[DFT (PBEsol)] rhombohedral CaAg4P2 (space group R-3m): volume = 18.0 Å3/atom
[DFT (PBEsol)] monoclinic Sc4TiVPd6 (space group C2/m): volume = 16.6 Å3/atom
[hybrid DFT (HSE06)] hexagonal BaCdPb (space group P6_3/mmc): volume = 36.0 Å3/atom
[AM05] monoclinic MgPt2Si2 (space group C2/m): volume = 16.3 Å3/atom
[hybrid DFT (HSE06)] tetragonal iridium dioxide (IrO2) (space group P4_2/mnm), +2% axial strain in the [100] direction: volume = 10.5 Å3/atom [experiment: unstrained IrO2 (P42/mnm): volume = 10.68 Å³/atom (diffraction)]
[DFT (PBEsol)] anti-CdCl2-type yttrium hypocarbide, -0.8% biaxial strain parallel to (0001): volume = 22.0 Å3/atom [experiment: unstrained Y2C (R-3m): volume = 22.71 Å³/atom (diffraction)]
[hybrid DFT (HSE06)] cubic In2MnHgF6 (space group Fm-3m): volume = 20.3 Å3/atom
[DFT (r2SCAN)] tetragonal Zr8CuRuRh2 (space group I4/mmm): volume = 19.2 Å3/atom
[DFT (r2SCAN)] hexagonal Zr4GaZnC2 (space group P-6m2): volume = 17.0 Å3/atom
[DFT (PBEsol)] rhombohedral MgCd2Hg2Te5 (space group R3m): volume = 34.1 Å3/atom
[DFT (PBEsol)] tetragonal Bi2O2ClBr (space group P4mm): volume = 19.6 Å3/atom
[DFT (PBEsol)] tetragonal indium monobismuthide (InBi) (space group P4/nmm), +1.6% biaxial strain parallel to (001): volume = 29.4 Å3/atom [experiment: unstrained InBi (P4/nmm): volume = 29.88 Å³/atom (diffraction)]